DFT results

Calculations on Cl2KPPb2 (P-6m2, no. 187) (at 8 GPa) with PW91 yield a theoretical band gap of 0.00 eV.
Calculations on GeN8Si5 (Pm, no. 6) with mBJ yield a theoretical smallest direct gap of 5.380 eV.
With HSE03, we obtain for AlIn3O6 (R3) a theoretical band gap of 2.90 eV.
With r2SCAN meta-GGA, we obtain for IrPt3Si4 (Cm, no. 8) (-1.5% uniaxial strain along [001]) a lattice constant a of 11.06 Å, a lattice constant b of 7.234 Å, a lattice constant c of 5.899 Å, a density of 12.52 g/cm³, a mean distance to the nearest neighbour of 2.405 Å and a shortest distance from Pt to its first shell of neighbours of 2.407 Å.
With DFT (PBEsol), we obtain for Fe2P (Pnma, no. 62) a magnetic moment of 0.50 μB/atom. Experiment gives Fe2P (P-62m) a saturation moment per atom of 0.98 μB (single crystal, 4.2 K, magnetization along the principal axes).
Calculations on Cd2GaInO5 (P63/mmc, no. 194) (+1.6% biaxial strain in the (10-10) plane) with DFT (PBE) yield a theoretical smallest direct gap of 0.193 eV.
With PBEsol+D3(BJ), we obtain for In5AlP6 (P3m1) an elastic constant C13 of 41.47 GPa, an elastic constant C33 of 142.7 GPa, an elastic constant C44 of 26.91 GPa, a Poisson's ratio (Hill average) of 0.304, a Vickers hardness (empirical estimate) of 4.950 GPa and a longitudinal speed of sound in a polycrystal of 5.093 km/s.
Calculations on MgB2ZrO6 (R-3) (-2.25% biaxial strain in the (0001) plane, other dimensions held) with GLLB-SC yield an electron effective mass of 2.16 m_e.
Calculations on Ge3Si2Sn (I-4m2, no. 119) (-0.75% biaxial strain in the (001) plane) with DFT (PBEsol) yield an energy relative to the unstrained cell of 1.122 meV/atom and a mean in-plane stress, positive in tension of -0.958 GPa.
Calculations on Sr6V5O15 (P1) with PBE+U yield a formation energy of -2.89 eV/atom.
With PET-OMat-S (machine-learned potential), we obtain for HfTi3O8 (C2/m) (+1.6% uniaxial strain along [001]) a volume of 11.2 Å³/atom.
With DFT-LDA, we obtain for Mo2STe7W2 (Pm, no. 6) (+2% uniaxial strain along [100], other dimensions held) an electron effective mass of 0.66 m_e.